Simulation summary

SiZrO4 [Pmmn] / DFT (LDA) / enthalpy of formation: -3.02 eV/atom; vs experimental value: SiZrO4 (zircon, I41/amd): formation enthalpy -2033.4 kJ/mol, or -3.5125 eV/atom (298 K)
CaIn2Si2 [P4mm], +1% axial strain in the [001] direction / PBE+D3(BJ) / volume per atom: 27.6 Å³/atom
ordered Sn0.2Si0.3Ge0.5 [I-4m2] / LAK / computed electronic band gap: 0.54 eV
ZrS2, sheet, on the lattice of ZrSe2 / DFT-HSE06 / computed lowest direct band-gap energy E_dir: 2.654 eV
BSbO4 [I41/amd] / DFT (LDA) / volume per atom: 8.9 Å³/atom
ZrPCl [P3m1] / PET-OMat-S+D3(BJ) (machine-learned potential) / volume per atom: 22.7 Å³/atom
AlSb [Cm], started as Cm / DFT-r2SCAN (remark: doubtful: it includes the strain energy of another functional's geometry) / enthalpy of formation: 0.13 eV/atom; vs experimental value: AlSb (F-43m): formation enthalpy -50.4 kJ/mol
MgAgCu [Imma] / DFT (LDA) / enthalpy of formation: -0.11 eV/atom
GaAl2N3 [Cmc21], -2.4% biaxial strain parallel to (001) / DFT-r2SCAN / average high-frequency dielectric constant: 4.515
AuAg2Bi2 [Cmce], -1.2% biaxial strain parallel to (100) / RPBE (remark: doubtful) / density of states N(E) averaged over approximately E_F ± 0.2 eV: 0.447 states/eV per atom
ZrSiCSn [Pmm2] / DFT-PBE / enthalpy of formation: 0.38 eV/atom
GeCSi2O8 [C2] / DFT-r2SCAN / harmonic mean of the directional hole effective masses: 2.594 m_e